TiMoTe4 (P-6m2)
functional: rVV10
volume: 27.5 Å³ per atom

Ti3Pd5 (P4/mmm)
functional: PBE
remark: doubtful: it includes the strain energy of another functional's geometry
formation enthalpy: -0.59 eV atom⁻¹

CrPd3Co2O6 (C2/m), +0.75% (001) biaxial strain
functional: PBEsol
volume: 10.4 Å³ per atom

hexagonal close-packed tantalum
functional: PBE
volume: 18.7 Å³ per atom
expt.: Ta (P-421m): volume 18.44 Å³/atom (295 K, diffraction)

gamma titanium aluminide
functional: vdW-DF-cx
N(E) within ~0.2 eV of EF: 0.901 states/eV per atom
mean Fermi velocity ⟨vF⟩: 3.700 10⁵ m/s
direction-averaged Drude plasma frequency: 4.890 eV
basal-plane Drude plasma energy ħω_p: 5.067 eV
ħω_p,c: 4.517 eV
product of resistivity and electron mean free path, averaged over directions: 8.811 10⁻¹⁶ Ω m²

RbAgVO3 (Cmcm)
functional: r²SCAN
highest spin moment of any atom: 1.040 μB

LiCdPtSn (F-43m)
functional: PBEsol
volume: 17.2 Å³ per atom

Hg3Bi (Fm-3m)
functional: PBE
lowest zone-center optical phonon frequency (negative if imaginary): 40.68 cm⁻¹